Computed values

| Formula | Symmetry | System | experiment | Functional | Result |
|---|---|---|---|---|---|
| FeCo2Ni | R3m, no. 160 | - | - | PBE | lattice constant a 2.491 Å; lattice constant c 24.68 Å; density 8.730 g/cm³; mean distance to the nearest neighbour 2.472 Å; mean distance from Co to its 12 nearest neighbours 2.492 Å |
| Mg2SnSiN4 | I-4, no. 82 | germanium-for-silicon substitution, site fraction 1/4 | - | PBE | lattice constant a 4.752 Å; lattice constant c 8.956 Å; mean distance from the doped site to its 4 nearest neighbours 1.885 Å; change in volume per atom 1.356 % |
| ordered Mg0.75Zn0.25F2 | C2/m, no. 12 | sodium-for-magnesium substitution (site 2 of 2), Na doping level: 16.7% | - | PBEsol | lattice constant a 9.405 Å; lattice constant b 6.201 Å; lattice constant c 4.693 Å; mean distance from the doped site to its 6 nearest neighbours 2.189 Å; change in volume per atom 2.824 % |
| ordered GaP0.75As0.25 | P-4m2, no. 115 | - | - | PBE | lattice constant a 3.935 Å; lattice constant c 11.12 Å |
| WMoP2Cl2 | P3m1, no. 156 | selenium-for-chlorine substitution (next to 3 Mo), site fraction 1/8 | - | PBE+D3(BJ) | lattice constant a 3.152 Å; lattice constant c 12.12 Å; mean distance from the doped site to its 3 nearest neighbours 2.520 Å; change in volume per atom -0.252 % |
| PbO | - | isolated sheet | - | PBE | lattice constant a 4.048 Å; mean distance to the nearest neighbour 2.352 Å; height between the outermost atoms 2.396 Å; mean distance from O to its 4 nearest neighbours 2.352 Å |
| o-ZrRuP | - | - | a = 6.417, b = 3.862, c = 7.322 Å (on the paper's own axes) | PBEsol | lattice constant a 6.401 Å; lattice constant b 3.853 Å; lattice constant c 7.281 Å |
| NiSi | Pmmn, no. 59 | - | a = 3.027 Å (powder XRD, on the paper's own axes) | r2SCAN | lattice constant a 2.990 Å; lattice constant b 3.251 Å; lattice constant c 4.663 Å |
| YSc2In2N5 | Imm2, no. 44 | - | - | r2SCAN | lattice constant a 3.285 Å; lattice constant b 4.681 Å; lattice constant c 16.34 Å |
| Cd3ZnS2Se2 | Cmm2 | - | - | LDA | lattice constant a 8.145 Å; lattice constant b 8.204 Å; lattice constant c 5.782 Å; density 5.370 g/cm³; mean distance to the nearest neighbour 2.419 Å; mean distance from S to its 4 nearest neighbours 2.464 Å |
| RhCuAl4 | I422 | Zn substituting for Al, 1 in 16 | - | PBE | lattice constant a 6.020 Å; lattice constant c 5.074 Å; mean distance from the doped site to its 15 nearest neighbours 2.975 Å; change in volume per atom 0.094 % |
| In3Ga2Al2As7 | R3m, no. 160 | tellurium-for-arsenic substitution (site 3 of 7), Te doping level: 4.76% | - | PBEsol | lattice constant a 4.172 Å; lattice constant c 71.18 Å; mean distance from the doped site to its 4 nearest neighbours 2.777 Å; change in volume per atom 1.714 % |